Simulation summary

Task: estimate the GGA-PBE result for K4OI2 (I4/mmm).
Answer: theoretical lowest direct band-gap energy E$_{dir}$ 1.294 eV

Task: estimate the PBE+D3(BJ) result for a sheet of W2S3Se (Pmc21) (2 layers).
Answer: theoretical lowest direct band-gap energy E$_{dir}$ 1.404 eV

Q: What does HSE give for ordered CdS₀.₂₅Se₀.₂₅Te₀.₅ (R3m, rhombohedral)?
A: The theoretical lowest direct band-gap energy E$_{dir}$ is 0.911 eV.

Task: estimate the HSE06@PBE result for the (11$\bar{2}$0) face of RbO$_{3}$Cl (R3m) (6.1 Å film).
Answer: theoretical lowest direct band-gap energy E$_{dir}$ 6.777 eV

Task: estimate the GGA-PBE result for the (110) face of ordered Sc$_{0.5}$Al$_{0.5}$N (P4/mmm) (12.8 Å film).
Answer: theoretical lowest direct band-gap energy E$_{dir}$ 1.217 eV

Q: What does HSE06@PBE give for the (0001) surface of β-Si3N4 (P63/m) (5.9 Å film)?
A: The theoretical lowest direct band-gap energy E$_{dir}$ is 3.735 eV.
As measured, bulk Si3N4 (cubic spinel, Fd-3m) has a band gap of 4.8 eV (powder, soft X-ray absorption and emission spectroscopy).

Q: What does HSE06@PBE give for a (010) film of GaAl2P3 (about 12 Å thick ({110} on the underlying cubic axes), with Sb for the outermost P)?
A: The theoretical lowest direct band-gap energy E$_{dir}$ is 1.055 eV.

Task: estimate the GGA-PBEsol result for the (10$\bar{1}$0) face of wurtzite SiC (10.7 Å film, hydrogen-capped).
Answer: theoretical lowest direct band-gap energy E$_{dir}$ 2.917 eV
Measurements on bulk SiC (cubic, F-43m) find a smallest direct gap of 6.0 eV (300 K).

Task: estimate the GGA-PBEsol result for the (010) face of YScInN$_{3}$ (Imm2) (7.1 Å film).
Answer: theoretical lowest direct band-gap energy E$_{dir}$ 1.307 eV

Q: What does HSE give for the (010) surface of ScInN2 (Pmmn) (9.1 Å film)?
A: The theoretical lowest direct band-gap energy E$_{dir}$ is 2.896 eV.

Task: estimate the GGA-PBE result for the (11-20) surface of YLuO3 (P3m1) (3.6 Å film).
Answer: theoretical lowest direct band-gap energy E$_{dir}$ 2.933 eV

Q: What does HSE give for the (11$\bar{2}$0) face of Li$_{5}$NCl$_{2}$ (R$\bar{3}$m) (9.0 Å film)?
A: The theoretical lowest direct band-gap energy E$_{dir}$ is 2.546 eV.